Calculated properties

## BaPbPI [Pmm2]
DFT-PBE results
min. optical phonon freq. at Γ (imag. as negative): -26.26 cm^-1

## AlGaP2 [P3m1]
PBE+D3(BJ) results
electron band mass: 0.36 m₀

## InBP2 [P3m1], +3% uniaxial strain along [0001]
DFT (LDA) results
density of states within about 0.2 eV of the Fermi energy: 0.164 states/eV per atom
⟨vF⟩: 3.899 10⁵ m/s

## Sr2MgWO6 [I4/m]
PBE0@PBE results
theoretical bandgap energy: 5.44 eV
lab value: optical gap = 3.6 eV (onset of absorption, approximate)

## thiospinel CuIr2S4 [Fd-3m], -4.5% biaxial strain in the (001) plane
DFT-PBE results
remark: doubtful
density of states within about 0.4 eV of the Fermi energy: 0.485 states/eV per atom

## Hg2Ga2SSe3 [P3m1], fixed In2Ga2SSe3 cell
PBE+D3(BJ) results
average distance from each atom to its closest neighbor: 2.557 angstrom
mean distance d_avg of the 4 nearest atoms from the Hg site: 2.677 angstrom

## SbNbBi2Br2 [P-6m2], fixed SbNbBi2I2 cell
DFT (LDA) results
density of states within about 0.2 eV of the Fermi energy: 0.744 states/eV per atom

## matlockite (PbFCl) [P4/nmm], -3% biaxial strain in the (001) plane
HSE06@PBE results
theoretical direct gap Eg,dir: 4.537 eV
lab value: unstrained PbFCl (P4/nmm): band gap = 5.2 eV (single crystal, reflection spectroscopy)

## In2Ga2SSe3, sheet, +0.75% biaxial strain in its plane
DFT-PBE results
remark: doubtful
electron affinity: 4.24 eV

## W2CO [Cc], external pressure of 2 GPa
DFT-PBE results
volume per atom: 10.6 A^3/atom

## cubic perovskite yttrium monoaluminate
MACE-MPA-0+D3(BJ) (machine-learned potential) results
volume per atom: 10.0 A^3/atom
lab value: YAlO3 (P63/mmc): volume = 12.34 Å³/atom (diffraction)

## KLaHf2O6 [Amm2]
revPBE results
volume per atom: 14.4 A^3/atom

## 4H-carborundum, -0.5% isotropic strain within the (10-10) plane
PET-MAD-S 1.6+D3(BJ) (machine-learned potential) results
strain energy Es: 0.890 meV per atom
mean in-plane stress (negative in compression): -2.706 GPa

## CdRuAs2 [R3m]
DFT-PBEsol results
volume per atom: 23.0 A^3/atom

## In2GaAs3 [I-4m2], -2.4% isotropic strain within the (001) plane
PET-OMat-S (machine-learned potential) results
volume per atom: 27.0 A^3/atom

## In4Ga3AlN8 [P3m1], -1% biaxial strain in the (11-20) plane
MACE-MPA-0 (machine-learned potential) results
strain energy Es: 2.102 meV per atom
mean in-plane stress (negative in compression): -2.443 GPa

## Sn3SiO8 [P2/m], external pressure of 5 GPa
DFT-r2SCAN results
volume per atom: 10.8 A^3/atom

## Ti2Ni2GeSi [P21/m], +0.5% biaxial strain in the (010) plane
DFT-r2SCAN results
unit cell dimension a: 6.215 angstrom
b lattice parameter: 3.663 angstrom
lattice parameter c: 7.078 angstrom
calculated density: 6.469 g/cm³
average distance from each atom to its closest neighbor: 2.409 angstrom
minimum first-shell coordination distance d_min of Ni: 2.285 angstrom

## SbNbO4 [P-1], fixed AsNbO4 cell
DFT-r2SCAN results
average distance from each atom to its closest neighbor: 1.923 angstrom
mean distance d_avg of the 3 nearest atoms from the Sb site: 2.068 angstrom

## Ge3TiO8 [C2/m]
SevenNet-l3i5+D3(BJ) (machine-learned potential) results
volume per atom: 9.8 A^3/atom

## MnCoNi2B2 [Fmm2]
DFT (LDA) results
density of states within about 0.2 eV of the Fermi energy: 0.892 states/eV per atom
spin polarization P close to the Fermi level: -10.72 %
maximum local spin moment: 1.824 μB

## AuCuSn2 [Pmma]
DFT-PBEsol results
enthalpy of formation: -0.12 eV/atom

## Ni3AgInBi [P3m1]
DFT-PBEsol results
volume per atom: 15.3 A^3/atom

## Fe3Co4Ni2Ge3 [P-3m1]
DFT (LDA) results
net magnetic moment μ: 1.09 μ_B/atom

## TiNbRu2 [Fm-3m]
optB88-vdW results
enthalpy of formation: -0.45 eV/atom

## Rb2Hf2O5 [P4/mmm]
MACE-MPA-0 (machine-learned potential) results
enthalpy of formation: -2.91 eV/atom

## TiWC [P3m1]
DFT-PBEsol results
density of states within about 0.2 eV of the Fermi energy: 0.344 states/eV per atom
⟨vF⟩: 2.196 10⁵ m/s

## TiMo3Ru4 [Cmmm]
PET-OMat-S (machine-learned potential) results
volume per atom: 14.8 A^3/atom

## KMnSe2 [C2/c]
DFT-PBEsol results
enthalpy of formation: -0.73 eV/atom

## elemental bismuth (Bi) [I41/amd]
DFT-r2SCAN results
remark: without LO-TO splitting
maximum zone-center phonon frequency (no LO-TO splitting): 69 cm^-1
lab value: Bi (phase not stated): highest zone-centre phonon = 97 cm⁻¹ (single crystal, A1g mode, Raman spectroscopy)

## SnMgS2 [I4mm]
MACE-MPA-0+D3(BJ) (machine-learned potential) results
min. optical phonon freq. at Γ (imag. as negative): 54.27 cm^-1

## K2BaMgP2O8 [P-3m1]
TPSS results
theoretical bandgap energy: 5.75 eV